Calculated properties

| Crystal | Space group | Case | measured | Theory | Mean atomic volume [Å^3/atom] |
|---|---|---|---|---|---|
| Mo4 S7 Te1 | No. 160 | - | - | DFT-PBEsol | 18.5 |
| wurtzite ZnTe | - | (10-10) in-plane biaxial strain of -0.75% | unstrained ZnTe (P63mc): volume = 27.59 Å³/atom (diffraction) | r2SCAN+D3(BJ) | 27.8 |
| B1 ZrN | - | (111) in-plane biaxial strain of -3% | unstrained ZrN (Fm-3m): volume = 11.99 Å³/atom (diffraction) | DFT-r2SCAN | 11.6 |
| In2 O8 Sb1 W1 | No. 65 | - | - | DFT-HSE06 | 12.3 |
| Al1 B1 | No. 166 | - | - | DFT-r2SCAN | 10.5 |
| Bi1 O2 S2 Sb1 | No. 63 | - | - | r2SCANh | 18.1 |
| Ni3 Ta1 | No. 69 | - | Ni3 Ta1 (Pmmn): volume = 12.22 Å³/atom (diffraction) | PET-OMat-S (machine-learned potential) | 12.3 |
| Cd1 Hg3 Te4 | No. 121 | - | - | DFT-r2SCAN | 35.4 |
| In2AlGaO6 | Cm | - | - | DFT (LDA) | 11.9 |
| Ga4PAsSb2 | Pmm2 | - | - | DFT-PBEsol | 24.8 |
| C3 Si1 | No. 51 | - | - | DFT-PBEsol | 8.0 |
| Cd3Sn3S2Se4 | P-3m1 | - | - | DFT-r2SCAN | 24.1 |
| Cu3 P1 Y1 | No. 107 | - | - | DFT-PBEsol | 14.8 |
| As2 S5 Se1 Sn3 | No. 1 | - | - | DFT-PBEsol | 24.9 |
| Hg1 Mg1 Te2 | No. 115 | - | - | DFT-HSE06 | 34.5 |
| Ca2 Li1 N1 Te1 | No. 123 | - | - | LAK | 20.9 |
| CuAgGaBO4 | I-4 | - | - | MS1 | 10.5 |
| Ba4SeTe3 | Pmmm | at 3 GPa | - | DFT-r2SCAN | 39.0 |
| Ag1 Al2 La1 Pt2 | No. 66 | - | - | DFT-r2SCAN | 18.8 |
| As2 Sr1 Zn2 | No. 139 | - | - | PET-MAD-S 1.6 (machine-learned potential) | 21.7 |
| Nb1 Pt1 Sn2 Te8 | No. 10 | - | - | HSE06+D3(BJ) | 27.3 |
| Hf1 Mo4 Sc1 | No. 216 | - | - | DFT (LDA) | 17.1 |
| F1 H2 K2 Rb1 | No. 139 | - | - | DFT-r2SCAN | 22.4 |
| Al2 As5 Ga2 In1 | No. 8 | (010) in-plane biaxial strain of -2.4% | - | DFT-r2SCAN | 23.1 |